Computed values

crystal, symmetry, theory, mean atomic volume [A^3/atom], measured
Na3Sr3Bi2Sb (sodium strontium bismuth antimonide), "P-62m, No. 189", r²SCAN+rVV10, 32.5, -
CuCdF6 (copper cadmium fluoride), "R-3, No. 148", r2SCAN, 12.8, -
CaLaMgTaO6, Pc, r2SCAN, 12.3, -
TaFeRhIr, I-4m2, r2SCAN, 14.5, -
TbHoO2(OH)2, Pm, r2SCAN, 11.0, -
VMnFeGe, F-43m, r2SCAN, 11.4, -
Ba2AlWO6 (barium aluminum tungsten oxide), "I4/mmm, No. 139", r²SCAN+U, 12.6, -
TbTiSi, P4/nmm, r2SCAN, 20.8, volume 20.44 Å³/atom (diffraction)
Hf3Zr2Si4, P21/c, r2SCAN, 18.0, -
Cr2CAs, "P63/mmc, No. 194", r2SCAN, 11.9, -
Cs2UCl7 (cesium uranium chloride), "C2/c, No. 15", r²SCAN+U, 34.4, -
AgBi2SnSe4, P2/m, r²SCAN+rVV10, 25.9, -
Th2Zn17-type Sm2Fe15Al2, R-3m, r2SCAN, 14.2, -
Nb-Rh-Ir-Zn compound NbRhIrZn, "I-4m2, No. 119", r2SCAN, 14.7, -
Ag2NiMnO4, P2/m, r²SCAN+U, 11.8, -
Sr3ZnRu2O9 (strontium zinc ruthenium oxide), "P21/c, No. 14", r2SCAN, 12.2, -
Co5Al, Cmmm, r2SCAN, 11.3, -
Na2Li2TiS4 (sodium lithium titanium sulfide), "I-42m, No. 121", r2SCAN, 24.3, -
Rb5Se3 (rubidium selenide), "I4/m, No. 87", r²SCAN+rVV10, 35.1, -
PmCuPBr, R-3m, r²SCAN+rVV10, 22.9, -
Hf-Pd-Sn compound HfPd6Sn, "P4/mmm, No. 123", r2SCAN, 15.9, -
Ir-Pt-Zn-Ga compound IrPtZnGa, "F-43m, No. 216", r2SCAN, 14.0, -
Sc4FeTe (scandium iron telluride), "C2/c, No. 15", r2SCAN, 22.0, -
Fr3Mn2I8 (francium manganese iodide), "R-3m, No. 166", r²SCAN+U+rVV10, 47.1, -
La-Ag-Au-Zn compound La2Ag3AuZn4, "P-4m2, No. 115", r2SCAN, 20.9, -
LaPd2SiP, I4mm, r2SCAN, 17.9, -
SrCa2Fe6As6 (strontium calcium iron arsenide), "C2/m, No. 12", r2SCAN, 19.1, -
LiBaBiCl6 (lithium barium bismuth chloride), "P312, No. 149", r²SCAN+rVV10, 29.4, -
Li4PdGeO6, "C2, No. 5", r2SCAN, 8.7, -
Gd-Rh compound Gd7Rh3, "P63mc, No. 186", r2SCAN, 26.4, -
Sc-Ni-Al compound Sc2NiAl, "Pmm2, No. 25", r2SCAN, 17.7, -
Sr-Rh-Pt-Al compound SrRhPtAl5, "Imm2, No. 44", r2SCAN, 18.9, -